Compound; Space group; Case; Method; Remark; Theoretical band gap [eV]; expt.
U-Bi compound UBi2; P4/nmm; -; r2SCAN meta-GGA; not the ground state; 0.0; band gap = 0 eV (a metal, no gap)
In-La-Pt compound In2LaPt; Cmcm; at the lattice parameters of Mg2LaPt; HSE06 hybrid DFT; -; 0.0; -
calcium carbide (Ca3C); Cmme; -; r2SCAN meta-GGA; -; 0.0; -
lutetium gold silicide (LuAuSi); P-6m2; -; HSE06 hybrid DFT; -; 0.0; -
Ga2InB3N6; P-62m; -; rev-vdW-DF2; doubtful: it relaxed to a cell whose proportions differ from the given one's by over 8%; 0.7; -
In6GaP4As3; R3m; -; HSE06 hybrid DFT; -; 0.8; -
cobalt oxide (CoO); F-43m; all spins aligned parallel; HSE06 hybrid DFT; doubtful; 1.5; -
Co-Cu-Al compound Co5CuAl4; P4/mmm; pressurized to 5 GPa; DFT (PBEsol); -; 0.0; -
SnZn7Se4Te4; Pm; -; HSE06 hybrid DFT; -; 0.0; -
Ga4BPAs4; Imm2; (100) biaxial strain, ε = -1%; r2SCAN meta-GGA; -; 0.5; -
magnesium cadmium zinc sulfide (MgCd6ZnS8); P-42m; -; WC; -; 1.3; -
Ni-Ag-Sn-Pb compound Ni6Ag2SnPb11; Pm; -; HSE12; -; 0.0; -